Calculated properties

C15 LuRh2 [Fd-3m] / PET-OMAD-S (machine-learned potential) / bulk modulus 170 GPa
InBN2 [P-4m2] / PET-OMAD-S (machine-learned potential) / bulk modulus 213 GPa
GaBP2 [P3m1] / PBEsol / bulk modulus 112 GPa
zinc-blende ZnS [F-43m], +2.4% biaxial strain in the (001) plane / PBEsol / bulk modulus 74 GPa [lab value: unstrained ZnS (zincblende, F-43m): bulk modulus = 77.6 GPa]
TaNbN2 [P-6m2], m/n superlattice, m = 1, n = 1 / PBEsol / bulk modulus 350 GPa
Ga2AlP2Sb [I-4m2] / PBEsol / bulk modulus 72 GPa
Zr2CN [P4/mmm] / PET-OMAD-S (machine-learned potential) / bulk modulus 231 GPa
B2 BePd [Pm-3m] / PBEsol / bulk modulus 193 GPa
AlWMoNi [F-43m] / EAM (force field) / bulk modulus 144 GPa
AuAg2Sn [P3m1] / SevenNet-0 (machine-learned potential) / bulk modulus 68 GPa
Cu3Al2InO6 [C2/m] / PBEsol / bulk modulus 164 GPa
titanium trialuminide [Cmmm] / PET-OMAD-S (machine-learned potential) / bulk modulus 100 GPa [lab value: TiAl3 (tI8, I4/mmm): bulk modulus = 105.6 GPa (polycrystal, average of single-crystal constants)]
NaTlO2 [R-3m] / PET-OMAD-S (machine-learned potential) / bulk modulus 78 GPa
rock-salt NaCl / PBEsol / bulk modulus 26 GPa [lab value: bulk modulus = 24 GPa (NaCl structure, 298 K, adiabatic)]
strontium [Fm-3m] / PBE / bulk modulus 12 GPa [lab value: bulk modulus = 11.83 GPa (isothermal, piston-cylinder compression)]
IrCuAl [F-43m] / PBEsol / bulk modulus 173 GPa
Pb2SnSTe2 [P-3m1] / PET-OMAD-S (machine-learned potential) / bulk modulus 47 GPa
TiTaW2 [P4mm] / MACE-MPA-0 (machine-learned potential) / bulk modulus 187 GPa
Al2PAs [R-3m] / PBEsol / bulk modulus 98 GPa
RbYS2 [R-3m] / WC / bulk modulus 46 GPa
TaRuRhAl [P4mm] / PET-OMat-S (machine-learned potential) / bulk modulus 210 GPa
CsCl-type IrAl / PBEsol / bulk modulus 248 GPa
half-Heusler zirconium nickel stannide / PBEsol / bulk modulus 135 GPa
K8SeS3 [Pm-3m] / PET-OMAD-S (machine-learned potential) / bulk modulus 19 GPa
ZrSc3Ru4 [Im-3m] / PET-OMAD-S (machine-learned potential) / bulk modulus 151 GPa
NaLiS [F-43m] / PBEsol / bulk modulus 35 GPa
Zr2RuC [P63/mmc] / PBEsol / bulk modulus 189 GPa
half-Heusler NbFeBi / PET-OMAD-S (machine-learned potential) / bulk modulus 157 GPa
KYTe2 [R-3m] / PBEsol / bulk modulus 30 GPa
WMoC [I-4m2] / PBEsol / bulk modulus 318 GPa
AlB2-type tantalum diboride / PBEsol / bulk modulus 319 GPa [lab value: bulk modulus = 336.3 GPa (AlB2-type hexagonal, powder, equation of state from high-pressure X-ray diffraction)]
PtAgCu2 [I-4m2] / EAM (force field) / bulk modulus 139 GPa